Ba2SbI (space group R-3m) was studied in DD-RSH-CAM with spin-orbit coupling, where its calculated difference between the lowest direct and fundamental band gaps (E_dir − E_g) in DD-RSH-CAM equals 0.15 eV.
MgNiH6 (space group P42/mmc) was studied in r²SCAN, where its calculated band gap E_g equals 2.0 eV.
MgFeCo2 (space group Fm-3m) (species: Be) was studied in r²SCAN, where its energy given off on taking up solid Be equals 0.36 eV per Be atom and its first-step mass gain due to Be uptake equals 4.2 %.
Within r2SCAN+rVV10, NaOH·4H2O (space group Amm2) is found to have a total magnetic moment per atom of 0.0 μB per atom.
Within r2SCAN+rVV10, KNa2AuO2 (space group Pnnm) is found to have a density of 4.98 g/cm³, a decomposition energy ΔE_d (compound minus competing phases) of -25 meV/atom and a cohesive energy of 3.33 eV/atom.
Within r2SCAN+D4, Au3SeBr (space group R3m) is found to have a total magnetic moment per atom of 0.0 μB per atom.
MgMn2Ga2Si (space group P4mm) was studied in r2SCAN+rVV10, where its maximum magnetic moment on an individual atom equals 3.13 μB, its saturation magnetization equals 0.00 T, its magnitude of the spin polarization at the Fermi level equals 0.0 % and its min(E_non-FM) − E_FM equals -30 meV per magnetic atom.
CoWO4·H2O (space group C2/m) was studied in r2SCAN+U, where its donor d-state share of the VB top or acceptor d-state share of the CB bottom (whichever is smaller) equals 71 %.
BaSi2 (space group P6/mmm) was studied in r²SCAN, where its total magnetic moment per atom equals 0.0 μB per atom.
Within PBE, NaBeP (space group P6_3/mmc) is found to have a V/N of 17 Å^3/atom.
Ni2Be3Si (space group P-3m1) was studied in PBE, where its bulk modulus equals 172 GPa.
Within r2SCAN+U+rVV10, Mn4NBr5 (space group P1) is found to have a total magnetic moment per atom of 0.5 μB per atom.
Within r²SCAN, LiClO4 (space group P-1) is found to have a V/N of 12 Å^3/atom. Measurements on LiClO4 (Pnma) find a volume of 12.05 Å³/atom (diffraction).
Within r2SCAN+rVV10, Ca2CdN2 (space group I4/mmm) is found to have a total magnetic moment per atom of 0.0 μB per atom.
Within r²SCAN, EuAuGe (space group P-6m2) is found to have a density of 10.13 g/cm³, a decomposition energy ΔE_d (compound minus competing phases) of 16 meV/atom, a cohesive energy of 3.96 eV/atom and a N(E_F) of 0.63 per eV per atom.
Within r2SCANh, Lu2BiO4Br (space group Amm2) is found to have a total magnetic moment per atom of 0.0 μB per atom.
Within r²SCAN, Y12Ni6In (space group Im-3) is found to have a maximum magnetic moment on an individual atom of 0.09 μB, a saturation magnetization of 0.05 T, a magnitude of the spin polarization at the Fermi level of 6 % and a min(E_non-FM) − E_FM of 5.7 meV per magnetic atom.
Rb2KYBr6 (space group P2_1/c) was studied in r2SCAN+rVV10, where its density equals 3.70 g/cm³, its decomposition energy ΔE_d (compound minus competing phases) equals 7 meV/atom and its cohesive energy equals 3.67 eV/atom.
Within r²SCAN, a (110)-oriented surface of L21 AgAuZn2 is found to have a γ_surf of 0.9 J/m^2.
Within r2SCAN+rVV10, TlCr2SbO6 (space group R-3) is found to have a maximum magnetic moment on an individual atom of 2.42 μB, a saturation magnetization of 0.00 T and a min(E_non-FM) − E_FM of -11 meV per magnetic atom.
ordered Sr0.5Ca0.5Ga2H2 (space group P-3m1) was studied in r²SCAN, where its V/N equals 15 Å^3/atom.
KBaF3 (space group R3c) was studied in r²SCAN, where its calculated smallest direct band-gap energy E_g,dir equals 6.60 eV.
Ba2TiGeO6 (space group Fm-3m) was studied in r²SCAN, where its density equals 6.61 g/cm³, its decomposition energy ΔE_d (compound minus competing phases) equals 71 meV/atom and its cohesive energy equals 5.85 eV/atom.
tetragonal TlInSe2 (space group I4/mcm) was studied in r2SCAN+rVV10, where its Tl s character of the valence band edge equals 27 %.
Within HSE06 under pressure (with r2SCAN's cells and pressures), Tl3VSe4 (space group I-43m) is found to have a HSE06 volume deformation potential of the minimum direct band gap of 1.78 eV.
ordered Cs0.25Li0.75N3 (space group C2) was studied in r²SCAN, where its V/N equals 15 Å^3/atom.
Cs3MnF5 (space group P6_3/mcm) was studied in r2SCAN+U, where its density equals 4.74 g/cm³ and its decomposition energy ΔE_d (compound minus competing phases) equals 144 meV/atom.
Ba2SrMoO6 (space group R3) was studied in r²SCAN, where its heat of formation equals -2.8 eV/atom.
α-MnSO4 (double counting: following, kelvin: 600) was studied in PBEsol+DMFT at 600 K, where its share of the density of states projected onto magnetic ions at the poorer gap edge in dynamical mean-field theory (0 if there is no gap or a wide band sets it) equals 0.0 % and its DMFT lasting moment m averaged over the Mn sites equals 4.9 μB.
Within r2SCAN+U+rVV10, MnCl2 (space group Pnnm) is found to have a total magnetic moment per atom of 0.0 μB per atom.
Within r2SCAN+rVV10, Ra3MnS5 (space group P63/m) is found to have a heat of formation of -1.8 eV/atom.
Within r²SCAN, LiIrSiO4 (space group Imma) is found to have a total magnetic moment per atom of 0.0 μB per atom.